Simulation summary

Crystal & Symmetry & Theory & Remark & Result & observed \\
\hline
orthorhombic CrOCl & #59 & r²SCAN+rVV10 & - & C33 34.6 GPa; C44 14.0 GPa; C66 62.2 GPa & - \\
CdI2-type GeI$_{2}$ & - & vdW-DF2 & - & unit-cell parameter a 4.449 Å; cell parameter along the c axis 7.148 Å & a = 4.249 Å (CdI2 type) \\
phenacite-type MoLi$_{2}$O$_{4}$ & - & optB88-vdW & - & V/N 13.6 Å³ per atom & volume 13.49 Å³/atom (150 K, diffraction) \\
rhombohedral MnBi$_{2}$Te$_{4}$ & #166 & BLYP & it relaxed far from the starting structure; from a calculation that gave no moduli & C11 32.2 GPa; C12 11.7 GPa; C13 0.0 GPa; C33 0.0 GPa; C44 0.0 GPa; C66 10.3 GPa & - \\